DFT results

1. PbHfCl<sub>6</sub> (#15): r2SCAN+rVV10 volume per atom 27.1 Å3/atom
2. Al<sub>3</sub>VO<sub>7</sub> (#160): r2SCAN volume per atom 10.9 Å3/atom
3. Cr<sub>8</sub>AlSi<sub>3</sub>B<sub>8</sub> (#71): PBEsol volume per atom 8.8 Å3/atom
4. NpMn<sub>2</sub> (#227): r2SCAN volume per atom 17.2 Å3/atom [measured: volume 15.75 Å³/atom (diffraction)]
5. TiNiCu2 (I4/mmm): r2SCAN volume per atom 12.2 Å3/atom
6. trititanium pentaoxide (Ti<sub>3</sub>O<sub>5</sub>) (#12): r2SCAN+U volume per atom 11.2 Å3/atom [measured: volume 10.93 Å³/atom (diffraction)]
7. HfGeSi (#63): r2SCAN+rVV10 volume per atom 16.8 Å3/atom
8. Ra<sub>2</sub>SrMoO<sub>6</sub> (#148): r2SCAN+U volume per atom 16.3 Å3/atom
9. 2H-molybdenum(IV) telluride (#194): optB86b-vdW volume per atom 25.3 Å3/atom [measured: volume 24.96 Å³/atom (diffraction)]
10. Pd<sub>2</sub>P<sub>3</sub>S (#15): r2SCAN+rVV10 volume per atom 17.4 Å3/atom
11. K2NiF6 (R-3m): r2SCAN volume per atom 13.8 Å3/atom
12. SrAlTh<sub>2</sub>TaO<sub>9</sub> (#4): r2SCAN volume per atom 12.2 Å3/atom
13. ScTi<sub>4</sub>N<sub>6</sub> (#63): r2SCAN volume per atom 10.1 Å3/atom
14. Sc<sub>6</sub>Ti<sub>2</sub>O<sub>13</sub> (#38): LDA volume per atom 12.2 Å3/atom
15. Y<sub>2</sub>Os<sub>3</sub>Si (#194): r2SCAN volume per atom 17.6 Å3/atom
16. GaCr(BO<sub>3</sub>)<sub>2</sub> (#148): r2SCAN+U volume per atom 8.6 Å3/atom